First-principles data

Pt5In (space group P-62m), -0.8% biaxial strain in the (0001) plane
functional: r2SCAN+SOC
volume: 15.9 Å³ per atom

LiCd2InS4 (space group I-42m)
functional: HSE06 hybrid DFT
lowest optical phonon at the zone centre (negative if imaginary): 67.44 cm⁻¹

HfNbBN (space group R3m)
functional: MACE-MPA-0 (machine-learned potential)
bulk modulus: 227 GPa

TaCo2P2 (space group P-3m1)
functional: optB86b-vdW
energy of formation: -0.69 eV per atom

MoTlOCl4 (space group C2), ε_biax = +1.5% in the (100) plane, all other strains zero
functional: HSE06 hybrid DFT
largest spin moment on one atom: 0.865 μB

CsRb2Bi (space group Fm-3m)
functional: HSE06 hybrid DFT
lowest optical phonon at the zone centre (negative if imaginary): 36.23 cm⁻¹

NaAsS2 (space group Cc)
functional: PET-OMat-S (machine-learned potential)
bulk modulus: 16 GPa

CaMg2Sb2 (space group P-3m1)
functional: MACE-MPA-0 (machine-learned potential)
energy of formation: -0.72 eV per atom

HfRhPdZn (space group I-4m2), lattice fixed to that of HfRhNiZn
functional: SCAN
density of states within about 0.2 eV of the Fermi level: 0.258 states/eV per atom
mean Fermi velocity: 7.509 10⁵ m/s

half-Heusler TiPtGe
functional: r2SCAN meta-GGA
lattice constant a: 5.947 Å
density: 9.965 g/cm³
mean distance to the nearest neighbour: 2.575 Å
shortest distance from Pt to its first shell of neighbours: 2.575 Å
longest distance from Pt to its first shell of neighbours: 2.575 Å
experimental value: a = 5.935 Å (powder, diffraction)

InGa7Se6S2 (space group P3m1), +2% uniaxial strain along [11-20], other dimensions held
functional: r2SCAN+D3(BJ)
remark: without LO-TO splitting
top optical phonon: 322 cm⁻¹

Ge6SiC (space group P3m1)
functional: MS0
volume: 19.6 Å³ per atom

TaWSe3Te (space group P3m1)
functional: DFT-LDA
volume: 21.4 Å³ per atom

Sn2SiGe2 (space group R3m), at 2 GPa
functional: GGA-PBEsol
density of states within about 0.2 eV of the Fermi level: 0.132 states/eV per atom

NiSn2 (space group Fm-3m)
functional: r2SCAN meta-GGA
density: 8.167 g/cm³
mean distance to the nearest neighbour: 2.694 Å
lattice constant a: 6.222 Å
mean distance from the Sn site to its 4 nearest neighbours: 2.694 Å

Pb5SSe4 (space group R3m)
functional: GGA-PBEsol
volume: 35.7 Å³ per atom

CaAg2GeS4 (space group I222)
functional: HSE06 hybrid DFT
volume: 22.4 Å³ per atom

RbLiCl2 (space group P4/nmm), [001] axis strained by +2.4%, remaining dimensions unchanged
functional: r2SCAN meta-GGA
calculated band gap: 5.46 eV

AgBiOSe (space group P4/nmm), under biaxial strain of +3% in the (110) plane
functional: SevenNet-l3i5+D3(BJ) (machine-learned potential)
lowest optical phonon at the zone centre (negative if imaginary): 19.97 cm⁻¹

RbO3Cl (space group R3m)
functional: RS-DDH
calculated band gap: 9.07 eV

CsIrSe2 (space group R-3m)
functional: mBJ
calculated band gap: 1.51 eV

MgScCu4 (space group F-43m)
functional: GGA-PBEsol
resistivity at 300 K: 13.8 μΩ cm

NiCuAl2 (space group P4/mmm)
functional: r2SCAN meta-GGA
volume: 12.3 Å³ per atom

Ga2SeTe2 (space group Imm2), +3% biaxial strain in the (001) plane, other dimensions held
functional: r2SCAN meta-GGA
energy relative to the unstrained cell: 12.31 meV/atom
mean in-plane stress, positive in tension: 2.010 GPa